DFT results

- Pd₃Ag₂Cu₂ [C2/m, #12]: DFT (PBEsol) (remark: without LO-TO splitting) highest zone-center phonon frequency 216 cm-1
- Hf2Zr4MnSn2 [Amm2]: DFT (PBEsol) (remark: without LO-TO splitting) highest zone-center phonon frequency 224 cm-1
- Li₇Ag₂ [P-31m, #162]: HSE06 hybrid DFT (remark: without LO-TO splitting) highest zone-center phonon frequency 367 cm-1
- MgRh₄In₃ [Cmmm, #65]: PET-OMAD-S (machine-learned potential) (remark: without LO-TO splitting) highest zone-center phonon frequency 284 cm-1
- ordered Ba₀.₅Sr₀.₅Ge₂O₃ [Amm2, #38]: SevenNet-l3i5 (machine-learned potential) (remark: without LO-TO splitting) highest zone-center phonon frequency 693 cm-1
- KrF₃ [P2₁/c, #14]: rVV10 (remark: without LO-TO splitting) highest zone-center phonon frequency 549 cm-1
- NaH₆PO₆ [P2₁2₁2₁, #19], at 5 gigapascals: r2SCAN meta-GGA (remark: without LO-TO splitting) highest zone-center phonon frequency 3716 cm-1
- LaIrGa₂ [Cmcm, #63]: PET-OMat-S (machine-learned potential) (remark: without LO-TO splitting) highest zone-center phonon frequency 211 cm-1
- TiMo2AlC2 [P63/mmc]: DFT (PBEsol) (remark: without LO-TO splitting) highest zone-center phonon frequency 727 cm-1; vs measured: highest zone-centre phonon 704.2 cm⁻¹ (powder, Raman)
- Ti₅Ru₃ [P4/mmm, #123]: DFT (PBEsol) (remark: without LO-TO splitting) highest zone-center phonon frequency 341 cm-1
- Fe₂Co₂Al₇ [C2/m, #12]: MACE-MPA-0 (machine-learned potential) (remark: without LO-TO splitting) highest zone-center phonon frequency 438 cm-1
- ZrSPo [Pnma, #62]: rVV10 (remark: without LO-TO splitting) highest zone-center phonon frequency 299 cm-1
- HfPdCoGa [F-43m, #216]: DFT (PBEsol) (remark: without LO-TO splitting) highest zone-center phonon frequency 176 cm-1
- HgAl₄As₄Se [R3m, #160]: PET-OMAD-S+D3(BJ) (machine-learned potential) (remark: without LO-TO splitting) highest zone-center phonon frequency 392 cm-1
- Cs₂PdS₂ [Cmc2₁, #36]: PET-OMat-S (machine-learned potential) (remark: without LO-TO splitting) highest zone-center phonon frequency 299 cm-1
- C₂₄H₁₅F₆O₈NS₈ [P-1, #2]: rVV10 (remark: without LO-TO splitting) highest zone-center phonon frequency 3154 cm-1
- ZrAuSn [P-6m2, #187]: PET-OMAD-S (machine-learned potential) (remark: without LO-TO splitting) highest zone-center phonon frequency 194 cm-1
- YCdAl₄ [F-43m, #216]: DFT (PBEsol) (remark: without LO-TO splitting) highest zone-center phonon frequency 398 cm-1
- Mg2Nb3O8 [C2/m]: MACE-MPA-0 (machine-learned potential) (remark: without LO-TO splitting) highest zone-center phonon frequency 654 cm-1
- Ru₃CoPt₂Ni₂ [Pmmm, #47]: PET-OMat-S (machine-learned potential) (remark: without LO-TO splitting) highest zone-center phonon frequency 236 cm-1
- Rb₄OsO₄ [C2/m, #12]: MACE-MPA-0+D3(BJ) (machine-learned potential) (remark: without LO-TO splitting) highest zone-center phonon frequency 657 cm-1
- In₃Ga₄P₄As₃ [R3m, #160]: SevenNet-l3i5 (machine-learned potential) (remark: without LO-TO splitting) highest zone-center phonon frequency 341 cm-1
- RbInAs [C2/m, #12]: DFT (PBEsol) (remark: without LO-TO splitting) highest zone-center phonon frequency 184 cm-1
- RuPt [P4/mmm, #123]: MACE-MPA-0 (machine-learned potential) (remark: without LO-TO splitting) highest zone-center phonon frequency 158 cm-1
- ThCuSbO [P4/nmm, #129]: MACE-MPA-0 (machine-learned potential) (remark: without LO-TO splitting) highest zone-center phonon frequency 340 cm-1
- C6F8O4 [P-1], at 1.5 GPa: rVV10 (remark: without LO-TO splitting) highest zone-center phonon frequency 1742 cm-1
- ordered Mg₀.₅Hg₀.₅PbAs₂ [I-4, #82]: DFT (PBEsol) (remark: without LO-TO splitting) highest zone-center phonon frequency 283 cm-1
- ordered Na₀.₅Li₀.₅NbS₂ [P-3m1, #164]: PET-OMAD-S (machine-learned potential) (remark: without LO-TO splitting) highest zone-center phonon frequency 398 cm-1
- rutile-type palladium(II) fluoride [P4₂/mnm, #136]: SevenNet-0 (machine-learned potential) (remark: without LO-TO splitting) highest zone-center phonon frequency 310 cm-1
- Au₇Al [I4/mmm, #139]: EAM (force field) (remark: without LO-TO splitting) highest zone-center phonon frequency 212 cm-1
- K₅PdAgO₂ [P4/mmm, #123]: DFT (PBEsol) (remark: without LO-TO splitting) highest zone-center phonon frequency 473 cm-1
- AuNi₂VS₄ [P-42m, #111]: PET-OMat-S (machine-learned potential) (remark: without LO-TO splitting) highest zone-center phonon frequency 442 cm-1